Simulation summary

* ordered Sr0.5Ca0.5Se3 (space group P-4, no. 81): r²SCAN static dielectric constant ε0 21.7
* cristobalite-type AlPO4 (space group I-4, no. 82), -3% biaxial strain in (001), no Poisson relaxation: GGA-PBEsol strain-induced change in total energy 3.816 meV atom⁻¹, average in-plane normal stress (+ tensile, − compressive) -1.220 GPa
* NiAs-type ScTe (space group P63/mmc): SCAN+rVV10 theoretical bandgap 0.00 eV
* Ti2Hf2O (space group P-3m1, no. 164): LDA ΔHf -1.09 eV/atom
* Li2AgNa3Sb2 (space group P3m1, no. 156): r²SCAN (remark: doubtful: the cell and its end members may not have kept one structure) E_mix (ref. Na2LiSb and Ag2LiSb, both P63/mmc) 5.715 meV atom⁻¹
* Cd3Mg2S4Se (space group Imm2, no. 44), under biaxial strain of +1.5% in the (001) plane: GGA-PBEsol average volume per atom 24.6 Å^3/atom
* ZrV3B4 (space group Pmm2), on the lattice of ZrTa3B4: GAM mean density of states in a window of roughly ±0.2 eV centred on EF 0.439 states/eV per atom
* CdCN2 (space group R-3m, no. 166), under biaxial strain of -1% in the (0001) plane: LDA ε∞ (isotropic average) 4.599, static refractive index n(0) averaged over directions 2.144, birefringence n∥ − n⊥ relative to the optic axis 0.738
* Al4Ga4TeSe7 (space group P3m1, no. 156), +2% strain applied along the [11-20] axis: optPBE-vdW strain-induced change in total energy 2.379 meV atom⁻¹, σ (uniaxial, tension positive) 1.426 GPa
* ordered AlAs0.2Sb0.8 (space group R3m, no. 160): PET-MAD-S 1.6 (machine-learned potential) C44 25.86 GPa, Poisson's ratio (Hill) 0.272, theoretical Vickers hardness (Hv, empirical model) 4.354 GPa, longitudinal sound speed in the polycrystalline material 4.734 km s⁻¹, vt (polycrystal) 2.650 km s⁻¹, Debye temperature from elastic constants 288.6 K
* Rh4TiMg3 (space group R-3m, no. 166): PET-MAD-S 1.6 (machine-learned potential) C44 81.48 GPa, Poisson's ratio (Hill) 0.261, longitudinal sound speed in the polycrystalline material 5.663 km s⁻¹, vt (polycrystal) 3.221 km s⁻¹, Debye temperature from elastic constants 436.9 K
* SrCaPt2Ga (space group Imm2), -0.5% biaxial strain in the (010) plane: GGA-PBEsol (remark: without LO-TO splitting) highest Γ-point phonon frequency 220 1/cm
* Fe3N (space group P6_322, no. 182): GGA-PBEsol crystal density 7.836 g cm⁻³, avg. NN distance rNN 1.871 Å, a-axis lattice constant 4.567 Å, cell length c 4.259 Å, average Fe-site bond length (2 nearest neighbors) 1.871 Å [measured: density = 7.36 g/cm³, a = 4.698, c = 4.379 Å]
* Mg3RhAl3Si2 (space group P-62m): PET-OMat-S (machine-learned potential) B0 83 GPa
* CdAu2GeTe4 (space group I-4, no. 82): GGA-PBEsol ΔHf -0.07 eV/atom
* Ga4N2AsSb (space group Pmm2): HSE theoretical bandgap 0.00 eV